When Rb2NiF5 (P4/mmm, No. 123) (AFM, alternating (001) planes) is calculated with r2SCAN, the volume is 18 Å³/atom.

We ran HSE06 on CsB3S5 (P1, No. 1) (+3% axial strain in the [100] direction) and found that its volume is 24 Å³/atom.

When Rb2NiCl5 (I4mm, No. 107) is calculated with MACE-MPA-0 (machine-learned potential), the volume is 31 Å³/atom.

We ran HSE12 on Cd4OTe3 (P3m1) and found that its volume is 30 Å³/atom.

When Co3NP (Cmcm) is calculated with MACE-MPA-0 (machine-learned potential), the volume is 10 Å³/atom.

When Cd5HgS5Te (P3m1, No. 156) is calculated with MACE-MPA-0 (machine-learned potential), the volume is 28 Å³/atom.

We ran r2SCAN on Nb5Mo3 (P4/mmm, No. 123) (-0.8% axial strain in the [001] direction) and found that its volume is 17 Å³/atom.

When Sc3Rh2Pt (P4/mmm, No. 123) ((001) plane strained biaxially by -3%) is calculated with HSE06, the volume is 17 Å³/atom.

We ran r2SCAN on Mo4V5CrCo2 (C2/m, No. 12) and found that its volume is 13 Å³/atom.

When HCl (Pnma) (at 1.5 GPa) is calculated with rev-vdW-DF2, the volume is 16 Å³/atom. As measured, HCl (Cmc21) at ambient pressure has a volume of 19.77 Å³/atom (diffraction).

When Cs3K3H4F2 (C2, No. 5) is calculated with PBEsol, the volume is 25 Å³/atom.

When In3Ga5Sb5As3 (Pmm2, No. 25) ((100) plane strained biaxially by +1%) is calculated with PET-MAD-S 1.6 (machine-learned potential), the volume is 29 Å³/atom.

When Rb3KNa2Li2Te4 (Fmm2, No. 42) is calculated with PBEsol, the volume is 34 Å³/atom.

We ran HSEsol on Zr3Bi2Sn (Cmcm, No. 63) and found that its volume is 24 Å³/atom.

When beta-Ga2Se3 (-2% axial strain in the [001] direction) is calculated with PET-MAD-S 1.6 (machine-learned potential), the volume is 25 Å³/atom. As measured, unstrained Ga2Se3 (Cc) has a volume of 24.56 Å³/atom (diffraction).

We ran PBEsol on HfIr6Ge6 (P6/mmm, No. 191) and found that its volume is 16 Å³/atom.

When AgAl2S4 (P-42m, No. 111) is calculated with rMS-RPBEl, the volume is 23 Å³/atom.

We ran r2SCAN+D3(BJ) on 1T-HfS2 (P-3m1, No. 164) and found that its volume is 22 Å³/atom.

We ran rMS-RPBEl on Ti4RuAu (P4/mmm) and found that its volume is 16 Å³/atom.

When BiN2F5 (Immm, No. 71) ((100) plane strained biaxially by +3%) is calculated with PET-OMat-S+D3(BJ) (machine-learned potential), the volume is 20 Å³/atom.

When Ba2Pd3O5 (Cmmm, No. 65) is calculated with PBEsol, the volume is 16 Å³/atom.

We ran PET-OMat-S+D3(BJ) (machine-learned potential) on BaFeSeO6 (P312, No. 149) and found that its volume is 14 Å³/atom.

We ran PBEsol on Zn2SeO (P-4m2, No. 115) and found that its volume is 16 Å³/atom.

When In3Ga5Se5S3 (P3m1, No. 156) (pressurized to 1 GPa) is calculated with rev-vdW-DF2, the volume is 25 Å³/atom.

We ran r2SCAN+rVV10 on Ge2H4O2SSe (Pc) and found that its volume is 14 Å³/atom.

When C2H8N4O3 (P21/c) (at 0.5 GPa) is calculated with r2SCAN+D3(BJ), the volume is 8 Å³/atom. Experiment gives C2H8N4O3 (P21/c) at ambient pressure a volume of 8.65 Å³/atom (293 K, diffraction).

When W2Co3Ag3 (Amm2, No. 38) (pressurized to 2.5 GPa) is calculated with PBEsol, the volume is 14 Å³/atom.

We ran r2SCAN on Sc3SiS2 (Immm) (-0.5% biaxial strain in the (001) plane) and found that its volume is 19 Å³/atom.

We ran r2SCAN on Li4ZrS4 (I-42m, No. 121) and found that its volume is 22 Å³/atom.

When GaAl6NAs6 (Cm, No. 8) is calculated with MACE-MPA-0 (machine-learned potential), the volume is 21 Å³/atom.

When Fe2Ru9Cu (P4/mmm, No. 123) is calculated with PET-OMat-S (machine-learned potential), the volume is 13 Å³/atom.

We ran r2SCAN on SnHgSe2 (Cm, No. 8) and found that its volume is 30 Å³/atom.